We ran GFN1-xTB (tight binding) on Mo3Se3S2Te (Cm, No. 8) (remark: doubtful: it relaxed to a cell whose proportions differ from the given one's by over 8%) and found that its average volume per atom is 19.0 Å3/atom.
When Ta2TiVC3 (Cm) is calculated with PET-OMat-S (machine-learned potential), the average volume per atom is 11.8 Å3/atom.
When Mo2NiPt (Pmm2, No. 25) (at 2 gigapascals) is calculated with EAM (force field), the average volume per atom is 14.6 Å3/atom.
We ran WC on Sr2Ca2Bi2Se (I4/mmm, No. 139) (at 1 gigapascals) and found that its average volume per atom is 33.8 Å3/atom.
We ran HSE on CoNi2Pd3 (R32, No. 155) and found that its average volume per atom is 13.9 Å3/atom.
We ran SevenNet-0 (machine-learned potential) on BaTiRuO6 (P312, No. 149) and found that its average volume per atom is 15.2 Å3/atom.
When Zn4SeTe3 (Cmmm) is calculated with PET-MAD-S 1.6 (machine-learned potential), the average volume per atom is 22.3 Å3/atom.
We ran r2SCAN+D4 on C22H24S2 (P-1, No. 2) (at 1 gigapascals) and found that its average volume per atom is 8.5 Å3/atom. Experimentally, C22H24S2 (P-1) at ambient pressure has a volume of 9.79 Å³/atom (300 K, diffraction).
We ran HSE on Sc6Ru3Pd2 (Immm) and found that its average volume per atom is 18.0 Å3/atom.
We ran r2SCAN+rVV10 on Nb2MoReS8 (P3m1) and found that its average volume per atom is 18.8 Å3/atom.
When Ti4MnMoNi2 (P4/mmm) is calculated with SevenNet-l3i5 (machine-learned potential), the average volume per atom is 14.1 Å3/atom.
When NiSeTe (P213) is calculated with PET-OMat-S (machine-learned potential), the average volume per atom is 19.6 Å3/atom.
When ScPb2TaO6 (I4/m, No. 87) is calculated with GGA-PBEsol, the average volume per atom is 13.2 Å3/atom.
We ran HSE on Ba2YInAg2S2Se4 (C2/m, No. 12) (uniaxial strain ε = +0.75% along [100]) and found that its average volume per atom is 25.8 Å3/atom.
When brookite TiO2 (Pbca) is calculated with GGA-PBEsol, the average volume per atom is 10.7 Å3/atom. In experiments on it, the volume is 10.72 Å³/atom (diffraction).
We ran r²SCAN on CsGeTaS5 (P-1, No. 2) (biaxial ε∥ = +3.6%, (001) plane) and found that its average volume per atom is 28.7 Å3/atom.
We ran r²SCAN on Bi4SeTe5 (Imm2, No. 44) and found that its average volume per atom is 33.2 Å3/atom.
When VMoPt8 (P4/m, No. 83) is calculated with HSEsol, the average volume per atom is 14.5 Å3/atom.
When CuAuAl2Te4 (I-4, No. 82) (at 2 gigapascals) is calculated with r²SCAN, the average volume per atom is 27.7 Å3/atom.
When RbAgHgTe2 (I-4m2, No. 119) is calculated with DFT-LDA, the average volume per atom is 29.3 Å3/atom.
We ran HSE on Sc4Ag2CuAl (R-3m, No. 166) and found that its average volume per atom is 19.4 Å3/atom.
We ran rigid-ion Morse (force field) on Sr3Zr2O7 (I4/mmm) and found that its average volume per atom is 15.2 Å3/atom.
We ran GGA-PBEsol on tetragonal barium tungstate (biaxial ε∥ = -1%, (100) plane) and found that its average volume per atom is 16.4 Å3/atom.
We ran HSE on hafnium diselenide (P4_2/nmc, No. 137) and found that its average volume per atom is 23.6 Å3/atom.